Li2Ga (space group Cmcm), +1.5% biaxial strain in the (010) plane, other dimensions held by SCAN => electronic density of states near the Fermi level (within about 0.2 eV) 0.230 states/eV per atom
VZr<sub>2</sub>HfN<sub>4</sub> (space group Pmm2), uniaxially strained by +2.4% along [010], zero transverse strain by GGA-PBE => electronic density of states near the Fermi level (within about 0.2 eV) 0.431 states/eV per atom, spin polarization around the Fermi energy 15.47 %, maximum spin magnetic moment on a single atom 1.492 Bohr magnetons, energy relative to the unstrained structure 9.818 meV per atom, axial stress under uniaxial loading (tensile positive) 11.30 GPa
SrKCO<sub>3</sub>F (space group P-6m2), biaxially strained by -1% in the (0001) plane by GGA-PBE => m<sub>e</sub>* 0.61 m0
tetragonal PbTiO3 (space group P4mm) by GGA-PBEsol (remark: without LO-TO splitting) => ω<sub>max</sub>(Γ) 653 cm⁻¹; vs measured: highest zone-centre phonon = 794 cm⁻¹ (tetragonal, single crystal, A1(LO3) mode, Raman)
ordered Sn<sub>0.25</sub>Si<sub>0.75</sub>C (space group Amm2), uniaxially strained by +4.5% along [001], zero transverse strain by GGA-PBE => energy relative to the unstrained structure 22.88 meV per atom, axial stress under uniaxial loading (tensile positive) 13.68 GPa
SnTiPb<sub>2</sub>O<sub>6</sub> (space group P4/mmm) by AM05 => average volume per atom 13 Å3/atom
Sc2GaAlO6 (space group P-6m2), -3.6% biaxial strain in the (0001) plane by PW91 => m<sub>e</sub>* 0.58 m0
BCT-zinc oxide, uniaxial strain ε = -1% along [001] by GGA-PBE (remark: doubtful) => ε<sub>s</sub> 10; vs measured: unstrained ZnO (P63mc): static permittivity = 8.5 (300 K)
InAgPI (space group R3m), using the NaInPI cell parameters by GGA-PBEsol => electronic density of states near the Fermi level (within about 0.2 eV) 0.269 states/eV per atom, ⟨v<sub>F</sub>⟩ 5.579 10⁵ m/s
Ti3TaCo12 (space group R-3m), +1.2% biaxial strain in the (0001) plane by EAM (force field) => average volume per atom 13 Å3/atom
MoWTaN<sub>3</sub> (space group R3) by optB88-vdW => average volume per atom 11 Å3/atom
Bi<sub>2</sub>ZrTiBr<sub>2</sub>, 2D sheet by GGA-PBE (remark: doubtful) => electronic density of states near the Fermi level (within about 0.2 eV) 0.530 states/eV per atom
Sn<sub>2</sub>GeSiO<sub>8</sub> (space group Pmmm), biaxially strained by +2% in the (100) plane by MACE-MPA-0 (machine-learned potential) => average volume per atom 11 Å3/atom
InAg (space group P3m1), uniaxial strain ε = +1.6% along [0001] by revPBE => ⟨v<sub>F</sub>⟩ 9.335 10⁵ m/s
germanium-IV, under 1 GPa by GGA-PBEsol => a 6.915 Å, ρ 5.835 g/cc, mean NN distance 2.452 Å, shortest bond length from Ge to its first coordination sphere 2.452 Å, longest Ge bond length in the first coordination shell 2.485 Å, relative volume change -1.462 %; vs measured: Ge (Ia-3) at ambient pressure: a = 6.932 Å; Ge (δ, cubic, Ia-3): density = 5846 kg/m³ (metastable, decompressed from high pressure)
ordered Sn<sub>0.125</sub>Si<sub>0.875</sub> (space group Cm) by vdW-DF2 (remark: doubtful: it includes the strain energy of another functional's geometry) => enthalpy of formation 0.2 eV/atom
AlGaAsSb (space group P3m1) by PBE+D3 => enthalpy of formation -0.2 eV/atom
zirconium nitride (ZrN) (space group P6<sub>3</sub>/mmc) by GGA-PBE => B<sub>0</sub> 246 GPa; vs measured: ZrN (Fm-3m): bulk modulus = 216 GPa (single crystal, from measured single-crystal elastic constants)
WCoGe (space group P-62m) by GGA-PBEsol => enthalpy of formation 0.0 eV/atom
Y2AlAs3 (space group P-6m2) by r²SCAN => electronic density of states near the Fermi level (within about 0.2 eV) 0.170 states/eV per atom
Pb<sub>2</sub>Ir<sub>2</sub>O<sub>7</sub> pyrochlore, biaxially strained by -1% in the (111) plane by PET-OMat-S+D3(BJ) (machine-learned potential) => average volume per atom 12 Å3/atom
chalcopyrite zinc silicon arsenide (space group I-42d), (100) biaxial strain, ε<sub>∥</sub> = -3%, ε<sub>⊥</sub> = 0 by PBEsol+U => computed band-gap energy 0.8 eV; vs measured: unstrained ZnSiAs2 (I-42d): band gap = 1.75 eV
LuPb2TaO6 (space group P4/mmm) by GGA-PBEsol => enthalpy of formation -2.3 eV/atom
SnZrBa<sub>2</sub>O<sub>6</sub> (space group P4/mmm) by GGA-PBEsol => m<sub>e</sub>* 0.40 m0
strontium hafnate (SrHfO<sub>3</sub>) (space group Pnma) by GGA-PBEsol => average volume per atom 13 Å3/atom
GeScSb<sub>3</sub>S<sub>7</sub> (space group P3m1), uniaxially strained by -3% along [0001], zero transverse strain by HSE (remark: doubtful: it includes the strain energy of another functional's geometry) => energy relative to the unstrained structure 3.689 meV per atom
ZnMgSiO<sub>4</sub> (space group Imma), biaxially strained by +0.8% in the (001) plane by rigid-ion Morse (force field) => average volume per atom 10 Å3/atom
GaAlPSb (space group I-4m2) by GGA-PBEsol => Vickers hardness predicted by an empirical model 5.645 GPa, speed of sound (longitudinal, polycrystalline) 5.212 km s⁻¹, transverse elastic wave velocity in the polycrystal 2.961 km s⁻¹, Debye temperature from elastic constants 338.4 K
iron vanadate (FeVO<sub>4</sub>) (space group Cmmm) by GGA-PBEsol => enthalpy of formation -1.9 eV/atom; vs measured: FeVO4 (P-1): formation enthalpy = -277.72 kcal/mol (298 K)
AlCa<sub>2</sub>Li (space group Fm-3m) by GGA-PBE => electronic density of states near the Fermi level (within about 0.2 eV) 0.634 states/eV per atom, ⟨v<sub>F</sub>⟩ 3.506 10⁵ m/s
cesium fluoride (CsF) (space group P6<sub>3</sub>/mmc) by GGA-PBEsol => computed band-gap energy 4.7 eV; vs measured: CsF (Fm-3m): band gap = 10.0 eV
Mg3SnSi2N6 (space group P31m), -1% biaxial strain in the (11-20) plane by PET-OMAD-S (machine-learned potential) => average volume per atom 12 Å3/atom